First-principles data

With r²SCAN, we obtain for monoclinic LiHCO3 (lithium hydrogen carbonate) in C2, no. 5 a calculated least direct gap of 6.53 eV. With HSE, we obtain for tetragonal Hg2CdZnS4 (mercury cadmium zinc sulfide) in I-4, no. 82 a calculated least direct gap of 1.45 eV. With HSE, we obtain for trigonal CaMg2Cl6 (calcium magnesium chloride) in P-31m, no. 162 a calculated least direct gap of 6.76 eV. Calculations on trigonal Rb3RaH5 (rubidium radium hydride) in P-3m1, no. 164 with r²SCAN yield a calculated least direct gap of 2.37 eV. Calculations on trigonal Br2 Ca2 Mg1 O2 in P3m1, no. 156 with r2SCAN+rVV10 yield a calculated least direct gap of 0.24 eV. Calculations on trigonal CsNa4LaO4 (cesium sodium lanthanum oxide) in P-3m1, no. 164 with r²SCAN yield a calculated least direct gap of 1.34 eV. With HSE, we obtain for tetragonal Li2BaI4 (lithium barium iodide) in P4/nbm, no. 125 a calculated least direct gap of 4.98 eV. Calculations on cubic double perovskite Sr2GaSbO6 with HSE yield a calculated least direct gap of 2.90 eV. Calculations on monoclinic NiScF7 (nickel scandium fluoride) in P2_1, no. 4 with r2SCAN+U yield a calculated least direct gap of 1.64 eV. Calculations on tetragonal B1 Cu1 S4 Si1 in I-4, no. 82 with HSE yield a calculated least direct gap of 2.35 eV. With HSE, we obtain for orthorhombic CeZr2O6 (cerium zirconium oxide) in Pmmn, no. 59 a calculated least direct gap of 4.00 eV. Calculations on monoclinic Ag2ZnTiO4 (silver zinc titanium oxide) in C2/m, no. 12 with HSE yield a calculated least direct gap of 2.58 eV. With HSE, we obtain for monoclinic CsAgAu2S2 (cesium silver gold sulfide) in C2/m, no. 12 a calculated least direct gap of 2.45 eV. With r2SCAN+rVV10, we obtain for orthorhombic KZn3AlS5 (potassium zinc aluminum sulfide) in Pmn2_1, no. 31 (treated as non-magnetic) a calculated least direct gap of 2.36 eV. With HSE, we obtain for orthorhombic I3 Sb1 Zn3 in Amm2, no. 38 a calculated least direct gap of 1.86 eV. With HSE, we obtain for Ba2LuTaO6 in Fm-3m a calculated least direct gap of 5.05 eV. Calculations on tetragonal BeTe (beryllium telluride) in P4_2/mnm, no. 136 with HSE yield a calculated least direct gap of 2.93 eV and a density of 4.83 g/cm³. Measurements on BeTe (F-43m) find a smallest direct gap of 4.2 eV and a density of 5.09 g/cm³. Calculations on monoclinic CuAlS2 (copper aluminium disulphide) in Cm, no. 8 with HSE06+D3 yield a calculated least direct gap of 2.31 eV, a density of 3.58 g/cm³ and an energy above competing phases of 62 meV/atom. Experimentally, CuAlS2 (I-42d) has a density of 3.45 g/cm³. Experimentally, CuAlS2 (chalcopyrite, I-42d) has a band gap of 3.49 eV (300 K, direct, electroreflectance). With r2SCANh, we obtain for tetragonal Bi2MgO6 (magnesium bismuthate) in P4_2/mnm, no. 136 a calculated least direct gap of 0.97 eV and a density of 7.93 g/cm³. Experiment gives it a band gap of 1.61 eV (trirutile). Calculations on rhombohedral B1 Lu1 N2 in R-3m, no. 166 with HSE yield a calculated least direct gap of 4.65 eV. Calculations on NdOCl in P4/nmm with r²SCAN (remark: 4f levels left out) yield a calculated least direct gap of 5.18 eV. Experiment gives NdOCl (P4/nmm) a band gap of 4.57 eV (nanostructure). Calculations on LiBaAl4O6N in P63mc with HSE yield a calculated least direct gap of 6.70 eV. With HSE, we obtain for LiBaHTe in P3m1 a calculated least direct gap of 3.91 eV. With HSE, we obtain for Cs2PbB6O12 in R-3 a calculated least direct gap of 4.80 eV.